| formula | symmetry | case | functional | remark | result | experiment |
|---|---|---|---|---|---|---|
| K4Cs2I5Br | Amm2 | shear strain of +1.8% between the [001] and [010] directions | HSE06 | doubtful: the cell may not be fully relaxed | longest distance from K to its first shell of neighbours 3.838 Å | - |
| 6R-TaSe2 | - | -1% (0001) biaxial strain | rVV10 | - | density of states within about 0.2 eV of the Fermi level 0.660 states/eV per atom; energy relative to the unstrained cell 2.399 meV/atom; mean in-plane stress, positive in tension -1.670 GPa | - |
| Bi2InZn2 | I4/mmm | - | HSEsol+SOC | - | theoretical band gap 0.00 eV | - |
| CoRhMnGe | F-43m | uniaxially strained by +2% along [111], zero transverse strain | AM05 | - | density of states within about 0.2 eV of the Fermi level 0.305 states/eV per atom; mean Fermi velocity 5.442 10⁵ m/s; spin polarisation near the Fermi level 77.43 %; largest spin moment on one atom 3.277 μB | - |
| HfAs2 | Pnma | - | LDA | doubtful: it includes the strain energy of another functional's geometry | formation energy -0.82 eV per atom | - |
| GeBr4 | I-42m | at 4.5 gigapascals | HSE06+D3 | - | volume 27.3 Å³ per atom | GeBr4 (P21/c) at ambient pressure: volume 34.68 Å³/atom (93 K, diffraction) |
| PbGe3 | P-4m2 | - | PET-OMat-S (machine-learned potential) | without LO-TO splitting | highest zone-center phonon 231 cm⁻¹ | - |
| Zn5Hg3S6Te2 | P3m1 | +1% uniaxial strain parallel to [0001] | revPBE0 | - | theoretical band gap 1.23 eV | - |
| AuCuK2I6 | I4/mmm | - | r2SCAN | - | electron effective mass 0.33 electron masses | - |
| RhAuGeS4 | Imma | -0.75% (100) biaxial strain | PET-OMat-S (machine-learned potential) | - | energy relative to the unstrained cell 1.108 meV/atom; mean in-plane stress, positive in tension -1.290 GPa | - |
| spinel Si3N4 | - | - | GFN1-xTB (tight binding) | - | electron effective mass 1.06 electron masses | Si3N4 (amorphous): electron mass 0.5 m_e (film, approximate value) |
| Rb2SCl4Br2 | I4/mmm | - | HSE06 | - | theoretical smallest direct gap 2.920 eV; hole mass (harmonic mean over directions) 1.496 m_e; shear modulus (Hill average) 6.41 GPa; Young's modulus (Hill average) 16.14 GPa; elastic constant C11 20.31 GPa; elastic constant C12 5.02 GPa | - |